DFT results

trigonal GaAlNAs(11-20) surface (No. 156), 5.4 Å thick film / DFT-PBE / ⟨d$_{NN}$⟩: 2.015 Å / distance between the top and bottom atomic planes of the slab: 4.573 Å / shortest nearest-neighbor distance: 1.815 Å
W2S3Te (Pmn21), P substituting for Te, 1 in 4 / PET-OMAD-S (machine-learned potential) (remark: doubtful: it includes the strain energy of another functional's geometry) / ΔE$_{sub}$: -0.14 eV
orthorhombic palladium nickel germanide PdNiGe$_2$(100) surface (No. 31), 3.6 Å thick film / DFT-PBE / work function Φ: 4.79 eV
Ta2Mo2CN (I-4m2), (100) surface, 4.3 Å film / DFT-r2SCAN / work function Φ: 4.03 eV
monoclinic In$_3$PAsSb(010) surface (No. 8), 8.9 Å thick film / SCAN / ionization potential: 5.05 eV
monoclinic magnesium cadmium zinc oxide Mg$_2$CdZnO$_4$ (No. 6), Bi$_\text{Mg}$ (site 2 of 2), dopant: Bi, 25% / DFT-PBEsol / lattice constant a: 5.398 Å / b-axis lattice constant: 3.436 Å / cell length c: 6.039 Å / doped-site bond distance d$_{avg}$, averaged over the 4 nearest neighbours: 2.260 Å / change in average atomic volume: 8.589 %
B1 AgCl(001) surface, 21.8 Å thick film / DFT (LDA) / ionization potential: 5.59 eV; vs experimental value: AgCl (Fm-3m): ionisation energy = 6 eV (photoemission threshold)
4H-SiC / DFT (LDA) / average volume per atom: 10.2 Å3/atom; vs experimental value: SiC (R3m): volume = 10.33 Å³/atom (diffraction)
monoclinic SnBiSbTe$_4$ (No. 12) / DFT (LDA) / theoretical bandgap energy: 0.00 eV
cubic Hg(001) surface (No. 229), 5.7 Å thick film / DFT-PBE / ⟨d$_{NN}$⟩: 3.508 Å / distance between the top and bottom atomic planes of the slab: 4.429 Å / shortest nearest-neighbor distance: 3.508 Å
α-V$_2$O$_5$, N$_\text{O}$ (1-fold site), dopant: N, 10% / PBE+D3(BJ) (remark: doubtful) / maximum local spin moment: 0.520 μ_B
monoclinic ScAlB$_2$N$_4$ (No. 6) / DFT-PBEsol / avg. distance from Al to its 4 NNs: 1.919 Å / avg. distance from Sc to its 4 NNs: 2.037 Å
orthorhombic SrSnO$_3$(100) surface (No. 62), 5.8 Å thick film / DFT-PBEsol / ionization potential: 4.88 eV; vs experimental value: SrSnO3 (Pnma): ionisation energy = 8.024 eV (film, 11 nm, in situ UPS)
willemite-II Si$_3$N$_4$ (No. 220), neutral H$_\text{i}$, Si-rich limit, 28-atom supercell / r2SCAN+D3(BJ) (remark: doubtful: it includes the strain energy of another functional's geometry) / defect formation enthalpy ΔH$_f$: 3.70 eV
orthorhombic intermetallic Ru$_4$CoNiAl$_6$ (No. 65), neutral V$_\text{Al}$ (8-fold site), 36-atom supercell / DFT-PBEsol / net spin magnetisation per cell: 2.613 μ_B / maximum local spin moment: 0.794 μ_B
rhombohedral GeSb$_2$Te$_4$ (No. 160), 2D slab, 1 layer thick / rev-vdW-DF2 (remark: doubtful) / conduction band minimum below the vacuum level: 4.95 eV
tetragonal platinum silicide PtSi$_4$(101) surface (No. 125), 5.4 Å thick film / DFT-PBE / specific surface energy: 0.78 J/m2
orthorhombic Tl$_2$Ga$_2$Se$_2$TeS (No. 42) / DFT-PBE / average volume per atom: 28.6 Å3/atom
trigonal TiSSe (No. 156), Cl$_\text{Se}$, substituted fraction x = 1/9 / DFT (LDA) (remark: doubtful) / N(E) within ~0.4 eV of E$_F$: 0.331 states/eV per atom
tetragonal ordered CdTe$_{0.5}$S$_{0.5}$ (No. 115) / RPBE+D3 / effective mass of electrons: 0.09 m0
TaAsO5 (C2/c) / MACE-MPA-0 (machine-learned potential) (remark: doubtful: it relaxed to a cell whose proportions differ from the given one's by over 8%) / average volume per atom: 14.8 Å3/atom
cubic intermetallic Li$_2$PdAl(110) surface (No. 216), 10.8 Å thick film / DFT-r2SCAN (remark: doubtful: it includes the strain energy of another functional's geometry) / specific surface energy: 0.99 J/m2
monoclinic niobium phosphide NbP$_2$(100) surface (No. 12), 3.9 Å thick film / DFT-PBEsol / work function Φ: 4.06 eV
Mg3Al2O6 (R3m) / DFT-HSE06 / theoretical largest E$_g$ near the Fermi energy: 5.438 eV / theoretical E$_{LUMO}$ − E$_{HOMO}$: 5.438 eV
orthorhombic ordered Mg$_{0.5}$Zn$_{0.5}$O(100) surface (No. 31), 6.6 Å thick film / PBE+D3 / ionization potential: 5.87 eV
tetragonal intermetallic ZrMn$_4$Al$_8$ (No. 139), Ga$_\text{Al}$ (14-fold site), dopant: Ga, 12.5% / DFT-r2SCAN / lattice constant a: 8.627 Å / cell length c: 4.850 Å / doped-site bond distance d$_{avg}$, averaged over the 14 nearest neighbours: 2.828 Å / change in average atomic volume: -0.071 %
tetragonal intermetallic TiAl(100) surface (No. 129), 7.0 Å thick film / DFT (LDA) / work function Φ: 3.72 eV
Na2LiS3 (Amm2) / DFT-PBEsol / avg. distance from Li to its 6 NNs: 2.773 Å
Sb2STe2 (R3m) / HSE06@PBE / theoretical bandgap energy: 0.64 eV
tetragonal ordered Mg$_{0.5}$Cd$_{0.5}$Te(110) surface (No. 122), 9.1 Å thick film / optB88-vdW / theoretical E$_g$^dir: 2.154 eV
monoclinic titanium vanadium telluride TiVTe$_4$ (No. 10), 2D slab, 1 layer thick / PBE+D3(BJ) / cleaving energy: 0.64 J/m2
AgCuS (Cmcm), (100) surface, 3.9 Å film / DFT-PBE / ionization potential: 5.39 eV